Simulation summary

## Cs2RuBr2F4 (space group Fmmm)
r2SCAN+rVV10 results
V/N: 24 Å3/atom

## BaAu4In2 (space group I4/mcm)
DFT (r2SCAN) results
V/N: 23 Å3/atom

## C6H2NF5 (space group Cc)
r2SCAN+rVV10 results
V/N: 10 Å3/atom
lab value: volume = 10.79 Å³/atom (100 K, diffraction)

## EuPdGe (space group P21/c)
DFT (r2SCAN) results
V/N: 22 Å3/atom
lab value: volume = 22.18 Å³/atom (diffraction)